DFT results

formula & symmetry & case & method & remark & result & experiment \\
\hline
Cr$_2$HF & P$\bar{4}$m2, No. 115 & at 3 GPa & DFT-PBEsol & not the ground state; doubtful & mean atomic volume 9.9 Å3/atom & - \\
α-Ti & P63/mmc & - & PET-MAD-S 1.6 (machine-learned potential) & - & VRH shear modulus G 28.64 GPa; aggregate Young's modulus Y (VRH) 78.29 GPa; elastic tensor component C$_{11}$ 141.6 GPa; elastic tensor component C$_{12}$ 97.53 GPa; elastic tensor component C$_{13}$ 55.22 GPa; elastic tensor component C$_{33}$ 180.5 GPa & shear modulus = 44 GPa (alpha, hcp, commercially pure), Young's modulus = 120 GPa (hcp), C11 = 162.4 GPa (single crystal, 300 K), C12 = 92 GPa (hcp), C13 = 68 GPa (hcp, single crystal, 73 K), C33 = 181 GPa (α (hcp), single crystal, 298 K) \\
ordered AgIn$_{0.5}$Ga$_{0.5}$Se$_2$ & I$\bar{4}$, No. 82 & (110) biaxial strain, ε = -1.2% & revPBE+D3 & - & calculated lowest direct bandgap 0.414 eV & unstrained AgIn0.5Ga0.5Se2 (alloy, I-42d): band gap = 1.4 eV (optical transmission edge) \\
ordered AlP$_{0.25}$As$_{0.5}$Sb$_{0.25}$ & Pmm2, No. 25 & uniaxially strained by +1% along [001], zero transverse strain & HSE06@PBE & - & calculated bandgap 1.54 eV & - \\